{"formula": "CaTaO2N (calcium tantalum oxynitride)", "sg": "Pnma", "xc": "DFT-r2SCAN", "crystallographic density Dx [g/cm3]": 7.29, "energy relative to competing phases [meV/atom]": 50, "cohesion energy [eV/atom]": 6.72}
{"formula": "Mo6InSe4S4", "sg": "P1", "xc": "DFT-r2SCAN", "shear modulus [GPa]": 25, "E [GPa]": 67}
{"formula": "AlMo2TiC2", "sg": "P63/mmc", "xc": "DFT-r2SCAN", "elongation of the equilibrium morphology": 1.31, "Wulff shape flatness": 1, "area fraction of the dominant facet family in the Wulff shape [%]": 44, "Wulff-averaged surface energy [J/m^2]": 2.21, "formation energy of a 5 nm nanoparticle [eV/atom]": -0.295, "Wulff shape sphericity Ψ": 0.89}
{"formula": "Ga2Sr3O6", "sg": "R-3", "xc": "G0W0 with spin-orbit coupling", "calculated VBM–CBM gap [eV]": 5.3}
{"formula": "Sr2ZnGe2O7", "sg": "P-421m", "xc": "DFT-HSE06", "calculated smallest direct band-gap energy Eg,dir [eV]": 4.99, "calculated electronic band gap Eg with SOC included [eV]": 4.98, "experiment": "band gap = 4.31 eV (powder, 295 K, diffuse reflectance)"}
{"formula": "Ta2CuS4", "sg": "P3m1", "xc": "DFT-r2SCAN", "crystallographic density Dx [g/cm3]": 7.27, "energy relative to competing phases [meV/atom]": 32, "cohesion energy [eV/atom]": 5.57, "electronic density of states at the Fermi level N(EF) [per eV per atom]": 0.31}
{"formula": "SnAl16Si7Se8", "sg": "I-4", "xc": "r²SCANh", "net spin moment [Bohr magnetons per atom]": 0.0}
{"formula": "Sr3GaGe3", "sg": "C2/m", "case": "(20-1) surface", "xc": "DFT-r2SCAN", "adsorption energy of intact H2O (r²SCAN) [eV]": -0.80}
{"formula": "Sn3Ti2O10 (0 1 0)", "sg": "Cmm2", "xc": "r²SCAN+rVV10", "surface energy σ [J/m^2]": 1.2}
{"formula": "Fe6VGe", "sg": "R-3m", "xc": "DFT-r2SCAN", "bulk modulus [GPa]": 162}
{"formula": "In2Mg2S5", "sg": "P-3m1", "xc": "DFT-r2SCAN", "shear modulus [GPa]": 17, "E [GPa]": 43}
{"formula": "BiIn12Sb3O28", "sg": "C2/m", "xc": "DFT-HSE06", "atomic volume [Å^3/atom]": 12}
{"formula": "MgTeO4", "sg": "P21/c", "xc": "DFT-r2SCAN", "shear modulus [GPa]": 97, "E [GPa]": 238}
{"formula": "VHfF6", "sg": "Fm-3m", "xc": "DFT-r2SCAN", "crystallographic density Dx [g/cm3]": 4.25, "energy relative to competing phases [meV/atom]": 0, "cohesion energy [eV/atom]": 5.73}
{"formula": "MoYC2 (1 0 2)", "sg": "Pnma", "xc": "DFT-r2SCAN", "E_vac − EF [eV]": 3.3}
{"formula": "ZnS2O6F2", "sg": "P-3", "xc": "r²SCAN+rVV10", "crystallographic density Dx [g/cm3]": 3.11, "energy relative to competing phases [meV/atom]": -46, "cohesion energy [eV/atom]": 4.08}
{"formula": "Ra2AgScO4", "sg": "P4/mmm", "xc": "G0W0@r²SCAN (with r²SCAN's spin-orbit coupling added)", "calculated min. direct gap (G0W0, incl. SOC) [eV]": 3.66, "calculated energy of the minimum direct gap above Eg in G₀W₀ with SO coupling [eV]": 0.31}
{"formula": "AgTmTe2", "sg": "P3m1", "xc": "DFT-HSE06", "remark": "4f levels left out", "calculated VBM–CBM gap [eV]": 1.8}
{"formula": "Cu3PdLa4", "sg": "Pm", "xc": "DFT (LDA)", "calculated VBM–CBM gap [eV]": 0.0}
{"formula": "orthorhombic polyethylene (polymethylene)", "xc": "DFT-r2SCAN", "high-frequency dielectric constant ε∞ (r2SCAN)": 2.59}
{"formula": "SnSc2O5", "sg": "C2/c", "xc": "HSE06, of the electrons alone, at long wavelengths", "linear birefringence": 0.048, "refractive index n": 1.891}
{"formula": "CsLuCdTe3", "sg": "Cmcm", "xc": "DFT-r2SCAN", "atomic volume [Å^3/atom]": 38, "experiment": "volume = 36.40 Å³/atom (293 K, diffraction)"}
{"formula": "Mg4Sr3Si4", "sg": "Immm", "case": "B_i center", "xc": "DFT-r2SCAN", "ΔV_rel(B_i) [Å3]": 17.8, "change in total magnetic moment of the cell on adding one B atom [Bohr magnetons]": 0.00}
{"formula": "Ag5GeO4", "sg": "P21/c", "xc": "DFT-r2SCAN", "atomic volume [Å^3/atom]": 15, "experiment": "volume = 14.56 Å³/atom (diffraction)"}
{"formula": "BaMg2F6", "sg": "Pnma", "xc": "DFT-HSE06", "calculated smallest direct band-gap energy Eg,dir [eV]": 9.09}
{"formula": "Pa4Al3", "sg": "P6/mmm", "case": "compare: mixture", "xc": "LDA against the same mixture relaxed again", "E(compound) − E(competing-phase mixture) in DFT-LDA [meV/atom]": 61}
{"formula": "Co16SnSi15", "sg": "Fm-3m", "xc": "DFT-r2SCAN", "crystallographic density Dx [g/cm3]": 7.09, "energy relative to competing phases [meV/atom]": 201, "cohesion energy [eV/atom]": 4.90, "electronic density of states at the Fermi level N(EF) [per eV per atom]": 0.41}
{"formula": "PdSe (palladium monoselenide)", "sg": "P42/m", "case": "(2 1 0) surface plane", "xc": "DFT-r2SCAN", "adsorption energy of intact H2O (r²SCAN) [eV]": -0.70}
{"formula": "Ta2Te", "sg": "P4/nmm", "xc": "r²SCAN+D4", "ΔEf [eV/atom]": -0.3}
{"formula": "Y2O4", "sg": "C2/m", "xc": "DFT-r2SCAN", "crystallographic density Dx [g/cm3]": 5.20, "energy relative to competing phases [meV/atom]": 1, "cohesion energy [eV/atom]": 6.50}
{"formula": "PdFe3As8", "sg": "P2/m", "xc": "DFT-r2SCAN", "net spin moment [Bohr magnetons per atom]": 0.0}
{"formula": "zircon-type scandium orthoarsenate (1 0 0)", "xc": "r²SCAN+rVV10", "χ (semilocal DFT) [eV]": 3.68, "ionization potential (semilocal DFT) [eV]": 8.39}